Computed values

scheelite-type CaMoO₄ (at 8 GPa) was studied in MN15-L, where its theoretical bandgap equals 4.2 eV. Measurements on CaMoO4 (I41/a) at ambient pressure find a band gap of 4.76 eV (single crystal, optical absorption edge).
Within GGA-PBEsol, Ru3Co in Imm2 is found to have a formation energy from the elements of 0.1 eV atom⁻¹.
Within r²SCAN, Sc₂Au₂Zn₃ in C2/m, no. 12 is found to have a unit cell dimension a of 9.481 Å, a b-axis lattice constant of 4.344 Å, a lattice constant c of 6.376 Å, a density of 9.166 g/cm^3, an average nearest-neighbour interatomic distance of 2.630 Å and a cell angle beta (conventional cell) of 110.2 °.
Ni5GaAs in P4/mmm was studied in GGA-PBEsol, where its formation energy from the elements equals -0.3 eV atom⁻¹.
Co₂CuIn₂ in I4/mmm, no. 139 (-2.4% uniaxial strain along [100]) was studied in GGA-PBEsol, where its DOS within ~0.2 eV of EF equals 0.834 states/eV per atom, its spin polarisation in the vicinity of the Fermi level equals -61.08 %, its largest atomic spin magnetic moment equals 1.482 μ_B, its ΔE vs. the undeformed cell equals 1.095 meV/atom and its applied uniaxial stress (σ > 0 for tension) equals -1.118 GPa.
HfTiS₂Se₂ in Cm, no. 8 was studied in r²SCAN+rVV10, where its formation energy from the elements equals -1.6 eV atom⁻¹.
Nb₄WCr₃N₄ in Amm2, no. 38 (+0.5% uniaxial strain along [100]) was studied in GGA-PBEsol, where its volume per atom equals 11 Å³ per atom.
Within GGA-PBEsol, Li₁₀SnP₂S₁₂ in P4₂mc, no. 105 is found to have a harmonic mean of the directional hole effective masses of 2.144 m_0.
Within r²SCAN-L, Ta₃B₂ in P4/mbm, no. 127 (+1% uniaxial strain along [100]) is found to have a theoretical bandgap of 0.0 eV.
Lu6Ga2N in Fm-3m was studied in WC, where its DOS within ~0.2 eV of EF equals 0.803 states/eV per atom.
AuGa₂PSe₂ in I4̄m2, no. 119 was studied in DFT-LDA, where its formation energy from the elements equals -0.3 eV atom⁻¹.
AgNi₂VS₄ in P4̄2m, no. 111 (-1% biaxial strain in the (001) plane) was studied in DFT-LDA (remark: doubtful: the smearing may have much effect on the result), where its DOS within ~0.2 eV of EF equals 1.182 states/eV per atom and its largest atomic spin magnetic moment equals 0.000 μ_B.
PdAu in Fd3̄m, no. 227 was studied in GGA-PBEsol, where its volume per atom equals 16 Å³ per atom.
Within HSE12s, CsAgBr₂ in P4/nmm, no. 129 is found to have a volume per atom of 37 Å³ per atom. In the lab, CsAgBr2 (Cmcm) shows a volume of 33.86 Å³/atom (diffraction).
Ba₂PrRuO₆ in P4/mmm, no. 123 (P4/mmm order with 67% unlike pairs) was studied in MACE-MPA-0 (machine-learned potential), where its volume per atom equals 16 Å³ per atom.
Within GGA-PBEsol, Ta₂CN in P4/mmm, no. 123 is found to have a volume per atom of 11 Å³ per atom.
MgSnO3 in P4/mbm was studied in r²SCAN, where its absorption edge at α = 10 μm⁻¹ equals 4.272 eV, its R(589 nm) equals 10.76 %, its 589 nm refractive index equals 1.976, its optical extinction coefficient at a wavelength of 589 nm equals 0.000, its 193 nm refractive index equals 2.146 and its optical extinction coefficient at a wavelength of 193 nm equals 0.480.
CrSiO₃ in Pmma, no. 51 (spins up-up-down) was studied in SCAN0, where its largest atomic spin magnetic moment equals 3.725 μ_B and its energy relative to the ferromagnetically initialized state equals -32.31 meV per Cr atom.
CoTeBr in P3m1 (on the lattice of RhTeBr) was studied in DFT-LDA, where its Voigt–Reuss–Hill shear modulus equals 15.38 GPa, its Hill-averaged Young's modulus equals 36.69 GPa, its C11 equals 96.24 GPa, its C12 equals 24.20 GPa and its C13 equals 6.42 GPa.
Within MVS, CO₂ in P4₂/mnm, no. 136 (at 8 GPa) (remark: doubtful) is found to have a harmonic mean of the directional hole effective masses of 1.957 m_0.
WGe₂ in I4/mmm, no. 139 was studied in r²SCAN, where its formation energy from the elements equals 0.1 eV atom⁻¹.
Within GGA-PBEsol, MnHg₃Se₄ in P4̄3m, no. 215 (remark: without LO-TO splitting) is found to have a highest-frequency Γ mode without LO–TO splitting of 214 cm-1.
C₂H₁₄F₄O₅SeZr in P1̄, no. 2 was studied in DD-RSH-CAM, where its theoretical min. direct gap equals 8.858 eV.
hexagonal BN was studied in rev-vdW-DF2, where its volume per atom equals 9 Å³ per atom. Experimentally, it has a volume of 9.04 Å³/atom (diffraction).
Within B1WC, FePSe in P21/c (-0.75% uniaxial strain along [001]) is found to have a theoretical bandgap of 1.3 eV.
Within r²SCAN, RhPdAs in P6̄2m, no. 189 (-2% uniaxial strain along [0001]) is found to have a volume per atom of 15 Å³ per atom.
Within GGA-PBEsol, MoCu3 in Pmmm is found to have a DOS within ~0.2 eV of EF of 0.631 states/eV per atom, a mean magnitude of the group velocity on the Fermi surface of 3.727 10⁵ m/s and an energy difference ΔE with respect to the Pmmn phase of -108.0 meV/atom.
Within GGA-PBEsol, Hf₂Ti₂NbN₅ in R3̄m, no. 166 is found to have a DOS within ~0.2 eV of EF of 0.348 states/eV per atom.
Nb₂O₅ in Pmma, no. 51 was studied in GGA-PBEsol, where its formation energy from the elements equals -2.7 eV atom⁻¹. In the lab, Nb2O5 (monoclinic) shows a formation enthalpy of -1897 kJ/mol (298 K).
Within MACE-MPA-0 (machine-learned potential), La4Si2O in I4/mmm is found to have a volume per atom of 27 Å³ per atom.
Within GGA-PBEsol, Co4Pd in R-3m (spins ferromagnetic) is found to have a magnetization M of 1.4 μB per atom.
Within PET-OMat-S (machine-learned potential), TaMoAsP in Imm2, no. 44 (+0.75% uniaxial strain along [100]) is found to have a ΔE vs. the undeformed cell of 0.510 meV/atom and an applied uniaxial stress (σ > 0 for tension) of 1.291 GPa.